Simulation summary

formula & space group & system & functional & remark & result & experiment \\
\hline
triclinic RuP4 & - & (001) surface, 18.8 Å thick film & PBE & - & mean nearest-neighbour distance 2.228 Å; slab thickness between the outermost nuclei 17.85 Å; shortest interatomic distance 2.174 Å & - \\
wurtzite InN & P63mc & C_N, substituted fraction x = 1/18 & PBE+D4 & doubtful & total spin magnetic moment of the cell 0.000 μ_B; maximum local spin moment 0.000 μ_B & - \\
PbF4 & I4/mmm & 2D form, layer count 1 & r2SCAN+D3(BJ) & - & conduction band minimum below the vacuum level 7.57 eV & - \\
SnGeTe2Se2 & - & sheet & MACE-MPA-0 (machine-learned potential) & doubtful: the cell and its end members may not have kept one structure & mixing energy relative to isostructural SnGeSe4 and SnGeTe4 sheets 26.05 meV atom⁻¹ & - \\
MgCd2S2Se & P3m1 & - & HSE06@PBE & - & calculated min. direct gap 2.276 eV & - \\
Ga3PAs2 & P63mc & (10-10) surface, 10.2 Å film & PBEsol & - & valence band maximum below the vacuum level 4.94 eV & - \\
IrCu2 & P-3m1 & neutral V_Ir, in-plane biaxial strain of -1.5%, (0001) orientation (pseudocubic {111}), 27-atom simulation cell, Cu-rich growth conditions & vdW-DF2 & doubtful: it includes the strain energy of another functional's geometry & E_form 0.59 eV & - \\
NiAg3 & - & (111) film, about 9 Å thick, with Pt for the outermost Ag & r2SCAN & doubtful & WF 5.28 eV & - \\
TiMoN2 & P3m1 & - & PBE & - & mean density of states in a window of roughly ±0.4 eV centred on EF 0.492 states/eV per atom; spin polarization near EF -4.01 %; maximum local spin moment 0.234 μ_B & - \\
PtPdNi2Si2 & P3m1 & - & LDA & - & compression modulus 173 GPa & - \\
SnSi3C4 & P-43m & Ga substituting for Si, 1 in 12 & r2SCAN & doubtful & total spin magnetic moment of the cell 0.375 μ_B; maximum local spin moment 0.029 μ_B & - \\
Ti3WC2 & Ima2 & neutral V_Ti (site 2 of 2), 24-atom host supercell & r2SCAN+SOC & - & mean density of states in a window of roughly ±0.4 eV centred on EF 0.541 states/eV per atom & - \\
CuPt-ordered Ga2PAs & - & (11-20) surface, 6.0 Å thick film & HSE06@PBE & - & calculated band gap 1.00 eV & bulk Ga2PAs (alloy, F-43m): band gap 2.0 eV (300 K) \\
SnGe3Si2N8 & Pm & - & SevenNet-0+D3(BJ) (machine-learned potential) & - & compression modulus 147 GPa & - \\
LaTaO4 & Cmc21 & - & PBE & - & lattice parameter along the a axis 3.974 Å; unit cell dimension b 14.97 Å; lattice parameter c 5.668 Å; crystallographic density Dx 7.564 g/cc; mean nearest-neighbour distance 2.039 Å; shortest interatomic distance 1.924 Å & a = 3.931, b = 14.793, c = 5.618 Å (diffraction, on the paper's own axes) \\
GeBi2Te4 & R-3m & sheet, 2 layers & LDA & - & CBM effective mass 0.10 m_e & - \\